DFT results

* YAuZnAl₂ (I4mm): MACE-MPA-0 (machine-learned potential) (remark: without LO-TO splitting) highest zone-center phonon frequency 274 cm-1
* TaNb₂VC₄ (P3m1): PBEsol (remark: without LO-TO splitting) highest zone-center phonon frequency 720 cm-1
* Ni₃Co₂Cu (P-3m1): PBEsol (remark: without LO-TO splitting) highest zone-center phonon frequency 277 cm-1
* K₂Na₂TiTe₄ (C222): r²SCAN (remark: without LO-TO splitting) highest zone-center phonon frequency 288 cm-1
* Fe7Al2 (P-3m1), +1.2% biaxial strain in the (0001) plane: EAM (force field) (remark: without LO-TO splitting) highest zone-center phonon frequency 335 cm-1
* W2O2I7Br (P1): r2SCAN+rVV10 (remark: without LO-TO splitting) highest zone-center phonon frequency 818 cm-1
* Ca₄Zn₃HgAs₄ (P1): PBEsol (remark: without LO-TO splitting) highest zone-center phonon frequency 224 cm-1
* calcium disilicide (P6/mmm), on the lattice of BaSi2: PBEsol+U (remark: without LO-TO splitting) highest zone-center phonon frequency 433 cm-1; vs lab value: unstrained CaSi2 (layered Zintl phase, R-3m): highest zone-centre phonon 415 cm⁻¹ (powder, Raman spectroscopy)